DFT results

Q: What does AM05 give for AlInO3 (R3c)?
A: The m_e* is 0.29 mₑ.

Q: What does r2SCAN give for L12 Fe3Ga (Pm-3m, no. 221)?
A: The atomic volume is 12.1 A^3/atom.
Measurements on it find a volume of 12.45 Å³/atom (diffraction).

Task: estimate the PBEsol result for monoclinic Cs2PdI2F4 (C2/m, no. 12) (+1% uniaxial strain along [010]).
Answer: directionally averaged hole effective mass (harmonic mean) 0.249 mₑ

Q: What does MACE-MPA-0 (machine-learned potential) give for tetragonal CdCuCl4 (I-4, no. 82) (remark: without LO-TO splitting)?
A: The highest phonon wavenumber at q = 0 (without LO–TO splitting) is 283 cm⁻¹.